Simulation summary

ordered W0.5Mo0.5S2, atomically thin sheet by PBE => average nearest-neighbour interatomic distance 2.423 Å, geometric thickness (center to center of the outermost atoms) 3.474 Å, cell parameter a 3.194 Å, b-axis lattice constant 5.723 Å, mean S–neighbor distance (3 nearest neighbors) 2.448 Å
GaAl3P2As2 [P1], neutral aluminum-on-gallium antisite (Al_{Ga}), 32-atom supercell by PBEsol => mean radial displacement of the defect's first coordination shell (positive outward) 0.004 Å, largest atomic shift in the host crystal 0.008 Å
SrAg2ZrTe4 [Cmm2], calcium substituting for silver (Ca_{Ag}), substituted fraction x = 1/8 by PBE => net spin magnetization integrated over the cell 0.960 μB, maximum atom-resolved spin moment 0.141 μB
Pt [Fm-3m], (110) surface, 15.2 Å film by PBEsol => average nearest-neighbour interatomic distance 2.708 Å, slab thickness between the outermost nuclei 13.59 Å, closest atom–atom distance 2.671 Å
TaNbCN (11-20) [R3m], 7.9 Å thick film by PBE => surface energy γ 2.69 J m⁻²
TiNbMo2 [Imm2] by PBE (remark: without LO-TO splitting) => ω_max(Γ) 256 cm-1
dhcp La [P6_3/mmc] by CHGNet 0.3.0 (machine-learned potential) => volume per atom 37.7 A^3/atom [experiment: volume = 37.42 Å³/atom (diffraction)]
Fe3Co3IrIn [Pmmm] by r²SCAN (remark: doubtful: it includes the strain energy of another functional's geometry) => mixing enthalpy with respect to Pmmm Fe3Ir4In and Pmmm Fe3Co4In -22.48 meV per atom